Relaxed structures from a DFT study of Gd on Nb's site in LiNbO3 (R3c)

They can include metastable forms and reference structures, such as a clean host or a free molecule. Learned potentials proposed many of the starting structures, and made any amorphous part.

A periodic cell (GdLi38Nb37O114, charge -2), relaxed in r2SCAN:
190
Lattice="7.7065 10.3818 4.6279 12.8441 -1.4831 -4.6279 -5.1376 11.8649 -4.6279" pbc="T T T"
Li 7.707 10.384 -9.237
O 8.478 8.896 -7.762
O 6.037 10.458 -7.763
O 8.609 11.79 -7.763
Li 5.136 8.861 -6.921
Li 10.31 8.916 -6.92
Li 7.679 13.371 -6.916
Nb 10.268 5.94 -6.232
Nb 2.582 10.385 -6.232
Gd 7.707 10.381 -6.186
Nb 10.274 14.819 -6.232
O 12.165 3.019 -5.364
O 9.273 4.567 -5.362
O 6.785 5.74 -5.357
O 11.947 5.746 -5.366
O 1.573 9.028 -5.366
O -0.898 10.203 -5.364
O 1.889 11.934 -5.362
O 12.189 11.903 -5.358
O 4.149 13.502 -5.358
O 11.961 14.645 -5.362
O 9.603 16.371 -5.366
O 11.856 17.924 -5.363
O 4.342 7.413 -5.34
O 9.587 7.455 -5.337
O 6.545 8.775 -5.309
O 11.96 8.951 -5.34
O 4.233 10.219 -5.337
O 9.68 10.179 -5.308
O 6.897 12.191 -5.309
O 9.302 13.473 -5.338
O 6.82 14.781 -5.341
Li 10.28 2.973 -4.612
Li 2.539 7.424 -4.593
Li 7.681 7.373 -4.6
Li 12.854 7.385 -4.593
Li 0.005 11.859 -4.612
Li 5.115 11.909 -4.602
Li 10.327 11.865 -4.606
Li 7.73 16.337 -4.593
Li 12.838 16.315 -4.612
Nb 10.262 0.003 -3.921
Nb 7.704 4.45 -3.923
Nb 12.871 4.457 -3.938
Nb -0.006 8.871 -3.938
Nb 5.204 8.874 -3.931
Nb 10.264 8.967 -3.93
Nb 2.573 13.349 -3.923
Nb 7.654 13.303 -3.93
Nb 12.845 13.344 -3.923
Nb -2.559 13.357 -3.921
Nb 10.256 17.815 -3.938
Nb 15.418 17.783 -3.921
O 8.574 -0.162 -3.052
O 3.567 3.077 -3.052
O 11.178 4.281 -3.067
O 8.384 6.002 -3.051
O 13.555 5.984 -3.052
O 0.975 7.516 -3.052
O 11.33 7.53 -3.059
O 3.426 8.671 -3.059
O 0.689 10.426 -3.067
O 16.104 10.448 -3.052
O 3.577 11.986 -3.051
O 11.162 13.157 -3.051
O -1.857 14.902 -3.051
O 8.367 14.945 -3.059
O 11.256 16.437 -3.067
O 16.405 16.404 -3.052
O 3.452 17.62 -3.052
O 8.592 17.644 -3.052
O 5.838 1.545 -3.042
O 10.949 1.561 -3.048
O 8.692 3.101 -3.05
O 13.848 3.084 -3.049
O 6.024 4.274 -3.045
O 3.252 5.953 -3.024
O -1.683 8.713 -3.049
O 8.59 8.731 -3.041
O 13.77 8.738 -3.024
O 5.837 10.442 -3.042
O -1.552 11.985 -3.048
O 8.695 11.972 -3.042
O 13.838 11.977 -3.046
O 0.911 13.17 -3.049
O 16.294 13.181 -3.043
O 3.26 14.892 -3.045
O 13.521 14.873 -3.049
O 0.99 16.419 -3.042
O 6.1 16.454 -3.024
O 13.726 17.599 -3.048
O 10.958 19.348 -3.049
O 6.093 7.502 -2.949
O 11.009 10.422 -2.947
O 6.021 13.221 -2.949
Li 7.721 1.497 -2.298
Li 0.006 5.927 -2.301
Li 5.13 5.913 -2.273
Li 15.416 5.939 -2.301
Li 10.287 5.956 -2.334
Li 2.586 10.361 -2.334
Li 7.708 10.381 -2.268
Li 12.867 10.384 -2.273
Li 0.007 14.812 -2.298
Li 5.126 14.848 -2.273
Li 10.251 14.828 -2.334
Li 15.396 14.835 -2.298
Li 7.701 19.279 -2.301
Nb 0.018 2.967 -1.605
Nb 5.144 2.967 -1.611
Nb 10.307 2.991 -1.603
Nb 2.596 7.449 -1.633
Nb 7.703 7.41 -1.597
Nb 12.803 7.42 -1.633
Nb 17.974 7.429 -1.605
Nb 0.008 11.825 -1.603
Nb 5.137 11.871 -1.597
Nb 10.284 11.862 -1.597
Nb 15.41 11.868 -1.611
Nb 2.568 16.308 -1.611
Nb 7.724 16.274 -1.632
Nb 12.808 16.328 -1.603
Nb 5.132 20.748 -1.605
O 4.164 1.596 -0.751
O 1.711 2.806 -0.769
O 17.268 8.977 -0.77
O 17.088 11.706 -0.751
O 1.871 17.844 -0.751
O 4.145 19.363 -0.77
O 1.895 0.055 -0.743
O 6.818 2.799 -0.729
O 4.463 4.511 -0.732
O 9.576 4.535 -0.749
O 6.736 6.043 -0.701
O 1.572 6.065 -0.748
O 11.852 6.051 -0.726
O 4.247 7.227 -0.717
O 14.514 7.226 -0.748
O 9.392 7.256 -0.737
O 1.886 8.958 -0.725
O 7.026 8.958 -0.719
O 12.171 8.962 -0.717
O 4.158 10.486 -0.737
O 9.281 10.503 -0.72
O 14.414 10.507 -0.732
O 19.557 10.51 -0.743
O 1.711 11.688 -0.749
O 6.816 11.685 -0.719
O 11.95 11.71 -0.701
O 4.436 13.392 -0.701
O 9.573 13.404 -0.737
O 14.721 13.403 -0.729
O 1.584 14.944 -0.729
O 11.837 14.922 -0.749
O 6.706 14.956 -0.717
O 4.246 16.128 -0.732
O 9.386 16.136 -0.725
O 7.038 17.854 -0.748
O 1.672 20.58 -0.742
Li 7.715 4.446 0.015
Li 2.577 4.468 -0.001
Li 5.141 8.891 0.014
Li 10.282 8.904 0.014
Li 15.395 8.895 -0.002
Li 2.563 13.344 0.015
Li 7.7 13.351 0.014
Li 12.845 13.356 0.015
Li 5.152 17.782 -0.002
Nb 5.141 5.93 0.718
Nb 10.267 5.933 0.698
Nb 2.576 10.388 0.698
Nb 7.708 10.381 0.714
Nb 12.845 10.384 0.718
Nb 5.136 14.829 0.718
Nb 10.279 14.822 0.698
O 3.468 5.764 1.584
O 5.827 7.474 1.583
O 10.959 7.482 1.567
O 3.572 9.016 1.567
O 8.693 9.013 1.584
O 13.826 9.019 1.584
O 6.03 10.213 1.584
O 11.166 10.206 1.582
O 8.401 11.918 1.585
O 6.131 13.465 1.582
O 8.593 14.646 1.567
O 5.829 16.362 1.584
Li 7.702 7.409 2.328
Li 5.137 11.873 2.328
Li 10.285 11.862 2.328

A periodic cell (GdLi38Nb37O114), relaxed in r2SCAN:
190
Lattice="7.7065 10.3818 4.6279 12.8441 -1.4831 -4.6279 -5.1376 11.8649 -4.6279" pbc="T T T"
O 6.055 10.493 -7.752
O 8.385 8.928 -7.747
O 9.041 11.592 -7.227
Li 10.261 9.012 -7.082
Li 5.066 8.838 -6.93
Li 7.711 13.412 -6.78
Nb 10.271 6.008 -6.259
Nb 2.59 10.39 -6.216
Nb 10.296 14.877 -6.22
Gd 7.493 10.295 -6.091
O 9.617 10.883 -6.046
O 9.555 7.623 -5.413
O 11.771 9.072 -5.357
O -0.893 10.208 -5.365
O 12.21 11.949 -5.373
O 9.614 16.438 -5.365
O 12.16 3.04 -5.349
O 9.273 4.647 -5.345
O 6.776 5.745 -5.339
O 11.906 5.815 -5.326
O 4.275 7.389 -5.304
O 6.476 8.631 -5.277
O 1.572 9.046 -5.342
O 4.261 10.219 -5.348
O 1.909 11.945 -5.347
O 6.883 12.218 -5.3
O 4.15 13.511 -5.347
O 9.283 13.597 -5.299
O 11.968 14.677 -5.343
O 6.816 14.801 -5.318
O 11.855 17.942 -5.339
Li 10.281 3.01 -4.611
Li 2.499 7.415 -4.571
Li 7.692 7.352 -4.591
Li 12.881 7.43 -4.624
Li 0.056 11.823 -4.646
Li 5.096 11.924 -4.569
Li 10.33 12.028 -4.649
Li 7.742 16.341 -4.56
Li 12.844 16.331 -4.591
Li 15.388 20.675 -4.632
Nb -2.328 13.413 -4.032
Nb 10.257 0.045 -3.912
Nb 7.738 4.466 -3.941
Nb 12.861 4.467 -3.913
Nb 10.34 8.78 -3.871
Nb 0.003 8.885 -3.926
Nb 5.159 8.857 -3.892
Nb 7.636 13.324 -3.91
Nb 2.593 13.369 -3.912
Nb 12.861 13.371 -3.903
Nb 10.28 17.795 -3.887
Nb 15.375 17.793 -3.906
O 8.568 8.787 -3.153
O -1.409 11.978 -3.186
O 5.835 1.566 -3.075
O 11.163 4.292 -3.056
O 8.382 6.033 -3.061
O 13.7 8.717 -3.054
O -1.701 8.751 -3.056
O 10.905 10.436 -3.134
O 8.678 11.967 -3.073
O 11.161 13.163 -3.066
O -1.803 14.943 -3.05
O 8.582 -0.149 -3.037
O 10.979 1.572 -3.029
O 3.562 3.074 -3.033
O 8.697 3.113 -3.047
O 13.845 3.103 -3.029
O 6.027 4.309 -3.044
O 3.237 5.951 -2.996
O 13.524 6.01 -3.018
O 0.955 7.512 -3.034
O 11.237 7.465 -2.976
O 3.387 8.675 -3.043
O 0.704 10.41 -3.023
O 5.825 10.437 -3.05
O 16.079 10.45 -3.043
O 3.576 12.001 -3.034
O 13.839 11.988 -3.032
O 0.933 13.201 -3.019
O 16.299 13.196 -3.02
O 3.269 14.916 -3.035
O 13.526 14.888 -3.02
O 8.352 14.954 -3.032
O 0.996 16.439 -3.032
O 11.25 16.413 -3.039
O 16.388 16.434 -3.031
O 6.098 16.475 -3.002
O 3.455 17.643 -3.033
O 13.683 17.598 -3.037
O 8.605 17.656 -3.025
O 10.96 19.358 -3.028
O 6.056 7.512 -2.893
O 6.006 13.232 -2.928
Li 7.725 1.492 -2.295
Li 0.004 5.926 -2.288
Li 5.104 5.943 -2.256
Li 15.426 5.948 -2.294
Li 2.578 10.374 -2.313
Li 7.702 10.387 -2.268
Li 12.826 10.393 -2.316
Li 10.238 14.817 -2.317
Li 0.045 14.858 -2.258
Li 5.129 14.867 -2.254
Li 15.394 14.854 -2.29
Li 7.692 19.294 -2.281
Li 10.25 5.892 -2.239
Nb 5.211 3.052 -1.67
Nb -0.012 2.972 -1.585
Nb 10.311 3.001 -1.585
Nb 7.693 7.423 -1.597
Nb 12.898 7.417 -1.551
Nb 17.959 7.444 -1.594
Nb 2.579 7.45 -1.612
Nb -0.004 11.886 -1.625
Nb 5.132 11.885 -1.578
Nb 10.256 11.863 -1.63
Nb 15.406 11.868 -1.599
Nb 2.576 16.33 -1.596
Nb 7.713 16.283 -1.607
Nb 12.798 16.336 -1.56
Nb 5.125 20.774 -1.58
O 4.225 1.605 -0.775
O 17.28 8.997 -0.753
O 11.941 11.664 -0.772
O 1.893 0.082 -0.673
O 6.831 2.817 -0.731
O 4.47 4.521 -0.731
O 9.584 4.556 -0.744
O 1.535 6.079 -0.727
O 6.75 6.065 -0.682
O 11.884 6.073 -0.686
O 4.232 7.233 -0.707
O 9.392 7.271 -0.747
O 14.557 7.286 -0.697
O 1.869 8.964 -0.712
O 7.039 8.978 -0.726
O 12.158 8.965 -0.731
O 4.128 10.502 -0.722
O 9.28 10.5 -0.735
O 14.428 10.505 -0.721
O 19.583 10.501 -0.697
O 1.659 11.679 -0.73
O 6.813 11.695 -0.714
O 17.1 11.715 -0.742
O 4.439 13.395 -0.662
O 9.572 13.383 -0.737
O 14.736 13.415 -0.716
O 11.835 14.907 -0.731
O 1.591 14.965 -0.712
O 6.7 14.968 -0.68
O 4.25 16.142 -0.706
O 9.374 16.121 -0.698
O 1.867 17.857 -0.739
O 7.037 17.868 -0.733
O 4.137 19.402 -0.738
O 1.661 20.575 -0.745
O 1.649 2.766 -0.614
Li 2.565 4.51 0.015
Li 7.731 4.469 0.041
Li 5.136 8.908 0.013
Li 10.274 8.908 0.029
Li 12.841 13.331 -0.037
Li 2.555 13.352 0.025
Li 7.7 13.356 0.031
Li 5.147 17.813 -0.01
Li 15.431 8.928 0.051
Nb 5.148 5.951 0.734
Nb 10.271 5.957 0.721
Nb 2.554 10.39 0.71
Nb 7.704 10.396 0.721
Nb 12.84 10.39 0.714
Nb 10.28 14.825 0.713
Nb 5.13 14.854 0.743
O 3.46 5.794 1.581
O 5.819 7.497 1.584
O 10.946 7.508 1.586
O 3.548 9.029 1.588
O 8.695 9.043 1.605
O 13.829 9.042 1.6
O 6.026 10.223 1.585
O 11.167 10.225 1.593
O 8.395 11.934 1.609
O 6.126 13.485 1.628
O 8.607 14.626 1.61
O 5.807 16.402 1.632
Li 7.696 7.435 2.341
Li 5.115 11.872 2.325
Li 10.278 11.863 2.263

A periodic cell (GdLi38Nb37O114, charge +4), relaxed in r2SCAN:
190
Lattice="7.7065 10.3818 4.6279 12.8441 -1.4831 -4.6279 -5.1376 11.8649 -4.6279" pbc="T T T"
Li 7.714 10.343 -9.237
O 8.432 8.952 -7.682
O 6.157 10.618 -7.501
O 8.792 11.813 -7.539
Li 5.183 8.921 -6.873
O 8.28 12.747 -6.54
Nb 10.347 15.053 -6.428
Nb 10.242 5.986 -6.241
Nb 2.562 10.363 -6.207
Gd 7.845 10.327 -6.008
O 9.299 13.3 -5.676
O 11.422 9.311 -5.547
O 10.129 10.04 -5.502
O 6.792 5.723 -5.367
O -0.921 10.191 -5.35
O 12.15 11.973 -5.412
O 4.182 13.44 -5.354
O 6.828 14.552 -5.366
O 11.85 14.637 -5.369
O 9.544 16.358 -5.353
O 11.835 17.923 -5.37
O 12.207 2.945 -5.293
O 9.295 4.561 -5.343
O 11.931 5.789 -5.35
O 4.347 7.4 -5.309
O 9.542 7.453 -5.264
O 6.565 8.806 -5.283
O 1.53 9.015 -5.338
O 4.22 10.188 -5.334
O 1.89 11.922 -5.346
Li 0.021 11.814 -4.78
Li 10.289 2.918 -4.687
Li 7.628 7.338 -4.603
Li 2.522 7.424 -4.595
Li 10.369 11.84 -4.589
Li 12.831 16.315 -4.588
Li 7.687 16.376 -4.642
Li 12.94 7.33 -4.502
Li 4.858 11.765 -4.442
Nb -2.289 13.477 -4.162
Nb 7.766 4.474 -3.986
Nb 12.866 4.541 -3.98
Nb 2.659 13.414 -3.998
Nb 10.258 -0.059 -3.887
Nb 5.173 8.842 -3.925
Nb -0.006 8.883 -3.91
O 8.276 11.684 -3.921
Nb 12.812 13.337 -3.923
Nb 7.581 13.467 -3.941
Nb 10.282 17.798 -3.89
Nb 15.395 17.818 -3.884
Nb 10.238 8.801 -3.768
Li 12.756 1.686 -3.582
O -1.488 12.047 -3.202
O -1.812 14.978 -3.151
O 5.858 1.538 -3.059
O 10.906 1.575 -3.112
O 3.576 3.101 -3.063
O 13.901 3.152 -3.146
O 6.03 4.305 -3.09
O 3.397 8.683 -3.06
O 13.681 8.702 -3.071
O 8.509 8.763 -3.054
O 5.74 10.458 -3.072
O 16.045 10.454 -3.062
O 11.033 13.072 -3.126
O 5.96 13.174 -3.076
O 0.901 13.291 -3.082
O 13.469 14.87 -3.059
O 6.162 16.403 -3.073
O 11.263 16.413 -3.058
O 8.571 -0.205 -3.036
O 8.685 3.092 -3.019
O 11.21 4.26 -3.022
O 3.229 5.956 -3.024
O 8.382 6.002 -3.047
O 13.558 6.019 -3.03
O 0.959 7.523 -3.048
O 11.301 7.463 -3.045
O -1.709 8.702 -3.043
O 0.628 10.422 -2.974
O 10.923 10.391 -2.985
O 3.504 12.01 -3.032
O 13.775 11.99 -3.036
O 16.28 13.162 -3.049
O 8.467 14.772 -2.988
O 3.256 14.915 -3.046
O 16.395 16.433 -3.02
O 0.978 16.464 -3.021
O 3.469 17.607 -3.039
O 8.596 17.582 -3.039
O 13.716 17.615 -3.023
O 10.966 19.317 -3.007
O 6.09 7.495 -2.945
Li -2.494 10.442 -2.693
Li 7.63 10.44 -2.371
Li 7.701 1.448 -2.348
Li 0.022 5.938 -2.325
Li 10.287 5.893 -2.258
Li 5.091 5.95 -2.334
Li 15.423 6.066 -2.303
Li 2.559 10.348 -2.346
Li 12.876 10.348 -2.319
Li 10.301 14.793 -2.292
Li 15.363 14.82 -2.341
Li -0.002 14.944 -2.269
Li 5.118 14.857 -2.265
Li 7.691 19.268 -2.28
Nb 0.104 12.086 -1.804
Nb 10.265 2.982 -1.701
Nb 5.236 3.096 -1.725
Nb 7.695 7.419 -1.593
Nb 12.869 7.434 -1.554
Nb 17.995 7.41 -1.601
Nb 2.6 7.472 -1.638
Nb 5.092 11.86 -1.577
Nb 10.389 11.859 -1.562
Nb 15.41 11.857 -1.595
Nb 2.559 16.341 -1.578
Nb 7.686 16.327 -1.584
Nb 12.801 16.324 -1.593
Nb 5.112 20.792 -1.595
O 4.24 1.605 -0.853
O 1.663 2.784 -0.757
O 6.853 2.819 -0.765
O 1.536 6.098 -0.781
O 9.233 10.53 -0.834
O 6.806 11.694 -0.787
O 9.557 13.364 -0.783
O 11.82 14.91 -0.767
O 1.875 0.077 -0.666
O 4.473 4.523 -0.744
O 9.637 4.483 -0.742
O 6.746 6.018 -0.698
O 11.857 6.066 -0.721
O 4.251 7.243 -0.725
O 9.382 7.232 -0.737
O 14.541 7.253 -0.707
O 6.996 8.942 -0.719
O 1.863 8.97 -0.724
O 12.147 8.975 -0.726
O 17.332 8.963 -0.706
O 4.103 10.502 -0.722
O 14.393 10.488 -0.734
O 1.59 11.685 -0.726
O 11.978 11.735 -0.667
O 17.072 11.658 -0.745
O 4.425 13.408 -0.731
O 14.734 13.406 -0.726
O 6.686 14.946 -0.739
O 1.531 14.98 -0.716
O 4.235 16.14 -0.707
O 9.366 16.128 -0.732
O 6.989 17.838 -0.711
O 1.877 17.866 -0.715
O 4.119 19.424 -0.736
O 1.668 20.594 -0.699
O 19.622 10.526 -0.64
Li 2.522 4.519 -0.168
Li 7.7 13.348 -0.051
Li 7.765 4.457 0.037
Li 5.108 8.923 0.018
Li 10.265 8.917 0.027
Li 15.428 8.912 0.018
Li 2.552 13.369 0.042
Li 12.874 13.387 -0.016
Li 5.108 17.815 0.008
Nb 10.291 5.936 0.725
Nb 5.231 5.97 0.658
Nb 2.538 10.383 0.707
Nb 7.694 10.376 0.671
Nb 12.881 10.356 0.749
Nb 5.117 14.848 0.721
Nb 10.266 14.838 0.686
O 8.403 11.919 1.536
O 3.474 5.873 1.564
O 5.846 7.492 1.586
O 10.95 7.463 1.603
O 8.713 9.043 1.556
O 13.827 8.981 1.61
O 3.566 9.062 1.595
O 6.038 10.219 1.585
O 11.174 10.21 1.586
O 6.101 13.437 1.583
O 8.58 14.642 1.552
O 5.807 16.346 1.629
Li 10.283 11.887 2.162
Li 7.745 7.425 2.34
Li 5.077 11.856 2.314
Nb 7.672 13.317 2.919

A periodic cell (GdLi38Nb37O114, charge -1, atomic moments summing to 0.9 μB), relaxed in r2SCAN:
190
Lattice="7.7065 10.3818 4.6279 12.8441 -1.4831 -4.6279 -5.1376 11.8649 -4.6279" pbc="T T T"
O 6.036 10.479 -7.755
O 8.606 11.812 -7.765
O 8.451 8.93 -7.721
Li 7.684 13.416 -7.018
Li 5.139 8.88 -6.92
Li 10.297 8.929 -6.904
Nb 10.272 5.947 -6.229
Nb 2.577 10.392 -6.228
Gd 7.702 10.435 -6.188
Nb 10.273 14.816 -6.226
O 12.175 3.026 -5.364
O 9.279 4.57 -5.359
O 6.792 5.75 -5.354
O 11.95 5.751 -5.36
O 1.565 9.033 -5.365
O -0.895 10.212 -5.36
O 1.879 11.934 -5.357
O 12.186 11.915 -5.354
O 6.82 12.327 -5.369
O 4.115 13.483 -5.38
O 6.81 14.584 -5.395
O 11.963 14.652 -5.36
O 9.597 16.365 -5.353
O 11.855 17.93 -5.364
O 4.357 7.427 -5.337
O 9.594 7.46 -5.329
O 6.56 8.809 -5.316
O 11.961 8.962 -5.334
O 4.234 10.231 -5.341
O 9.661 10.184 -5.305
O 9.305 13.462 -5.33
Li 10.29 2.964 -4.657
Li 12.843 -1.456 -4.613
Li 2.547 7.442 -4.589
Li 7.687 7.399 -4.602
Li 12.857 7.393 -4.593
Li -0.003 11.868 -4.61
Li 5.052 11.917 -4.579
Li 10.338 11.863 -4.606
Li 12.843 16.321 -4.617
Li 7.731 16.361 -4.578
Nb 10.243 -0.008 -3.95
Nb 7.68 4.481 -3.955
Nb 12.878 4.468 -3.94
Nb -0.001 8.908 -3.916
Nb 5.214 8.888 -3.937
Nb 10.263 8.97 -3.931
Nb -2.553 13.369 -3.92
Nb 2.549 13.362 -3.916
Nb 12.844 13.355 -3.923
Nb 10.26 17.829 -3.938
Nb 15.42 17.809 -3.913
Nb 7.722 13.374 -3.843
O 8.564 -0.159 -3.059
O 10.932 1.568 -3.107
O 3.569 3.087 -3.055
O 8.68 3.09 -3.058
O 13.866 3.097 -3.055
O 13.561 5.994 -3.052
O 0.977 7.536 -3.053
O 11.334 7.537 -3.056
O 3.442 8.685 -3.06
O 0.702 10.453 -3.061
O 5.859 10.478 -3.082
O 16.103 10.457 -3.063
O 8.675 11.933 -3.08
O 3.591 12.01 -3.059
O 13.834 11.983 -3.051
O 11.155 13.161 -3.054
O 16.298 13.191 -3.05
O 3.26 14.898 -3.053
O 8.419 14.956 -3.055
O 6.143 16.437 -3.055
O 11.264 16.448 -3.062
O 3.471 17.614 -3.055
O 5.83 1.549 -3.043
O 6.026 4.281 -3.05
O 11.199 4.275 -3.043
O 3.251 5.962 -3.029
O 8.389 5.989 -3.045
O 6.107 7.517 -2.956
O -1.678 8.732 -3.036
O 8.601 8.726 -3.031
O 13.776 8.743 -3.019
O 11.012 10.429 -2.951
O -1.555 11.995 -3.042
O 0.896 13.186 -3.042
O -1.852 14.909 -3.048
O 13.523 14.883 -3.046
O 0.995 16.428 -3.038
O 16.408 16.426 -3.048
O 8.594 17.65 -3.045
O 13.73 17.608 -3.047
O 10.958 19.352 -3.045
O 6.064 13.245 -2.937
Li 7.679 1.478 -2.309
Li 0.011 5.938 -2.302
Li 5.129 5.926 -2.274
Li 10.301 5.96 -2.337
Li 15.421 5.952 -2.306
Li 2.598 10.376 -2.335
Li 7.71 10.368 -2.254
Li 12.871 10.384 -2.279
Li 0.005 14.829 -2.289
Li 10.287 14.844 -2.308
Li 15.403 14.843 -2.316
Li 5.133 14.867 -2.286
Li 7.708 19.296 -2.295
Nb 10.2 2.956 -1.686
Nb 0.019 2.971 -1.608
Nb 5.137 2.973 -1.61
Nb 7.705 7.41 -1.591
Nb 12.805 7.427 -1.634
Nb 17.981 7.427 -1.612
Nb 2.603 7.457 -1.633
Nb 0.005 11.838 -1.591
Nb 5.145 11.876 -1.597
Nb 10.301 11.861 -1.595
Nb 15.403 11.872 -1.621
Nb 2.567 16.319 -1.606
Nb 7.711 16.336 -1.595
Nb 12.801 16.341 -1.612
Nb 5.131 20.767 -1.599
O 1.712 2.811 -0.771
O 1.576 6.078 -0.75
O 17.262 8.979 -0.78
O 19.556 10.513 -0.755
O 1.714 11.698 -0.751
O 17.082 11.708 -0.772
O 9.571 13.41 -0.754
O 11.837 14.934 -0.756
O 4.143 19.386 -0.753
O 1.893 0.065 -0.735
O 4.16 1.603 -0.749
O 6.818 2.804 -0.733
O 4.464 4.517 -0.729
O 9.618 4.488 -0.742
O 6.744 6.041 -0.701
O 11.858 6.045 -0.731
O 4.254 7.231 -0.719
O 9.402 7.231 -0.735
O 14.517 7.225 -0.745
O 1.892 8.969 -0.729
O 7.035 8.958 -0.718
O 12.169 8.965 -0.715
O 4.17 10.492 -0.747
O 9.286 10.508 -0.725
O 14.406 10.514 -0.736
O 6.823 11.684 -0.722
O 11.949 11.721 -0.695
O 4.448 13.397 -0.707
O 14.718 13.411 -0.736
O 1.587 14.952 -0.726
O 6.719 14.974 -0.726
O 4.255 16.136 -0.741
O 9.383 16.156 -0.724
O 1.883 17.855 -0.745
O 7.012 17.875 -0.733
O 1.673 20.592 -0.734
Li 7.718 4.447 0.027
Li 2.574 4.477 -0.003
Li 5.146 8.896 0.015
Li 10.28 8.907 0.012
Li 15.388 8.899 -0.011
Li 2.569 13.351 0.009
Li 7.703 13.358 0.017
Li 12.844 13.362 0.015
Li 5.131 17.799 0.016
Nb 5.14 5.935 0.722
Nb 10.286 5.943 0.703
Nb 2.577 10.392 0.696
Nb 7.716 10.388 0.718
Nb 12.848 10.381 0.721
Nb 5.137 14.841 0.714
Nb 10.276 14.829 0.698
O 3.474 5.769 1.597
O 5.834 7.48 1.585
O 10.968 7.476 1.58
O 3.58 9.022 1.56
O 8.705 9.013 1.58
O 13.828 9.018 1.586
O 6.038 10.216 1.583
O 11.166 10.208 1.584
O 8.409 11.925 1.582
O 6.139 13.477 1.572
O 8.593 14.654 1.562
O 5.829 16.376 1.584
Li 7.712 7.413 2.331
Li 5.139 11.883 2.31
Li 10.287 11.873 2.327
